We ran HISS on Sc$_{4}$Sb$_{2}$AsP [#164] and found that its calculated bandgap is 0.00 eV.
When PtIn$_{2}$ [#140] is calculated with SCAN+rVV10, the cell volume per atom is 19.8 A^3/atom. Experimentally, PtIn2 (Fm-3m) has a volume of 21.37 Å³/atom (diffraction).
We ran PET-OMAD-S (machine-learned potential) on Bi$_{12}$HfO$_{20}$ [#197] (+2.4% equibiaxial strain in (001)) and found that its cell volume per atom is 16.6 A^3/atom.
We ran CHGNet 0.3.0 (machine-learned potential) on MgMoF$_{6}$ [#163] and found that its C44 is 37.00 GPa, its Poisson's ratio from the Hill-averaged bulk and shear moduli is 0.177, its aggregate compressional wave velocity V$_{P}$ is 3.862 km/s, its polycrystalline transverse sound velocity is 2.418 km/s and its θ$_{D}$ from elastic constants is 330.2 K.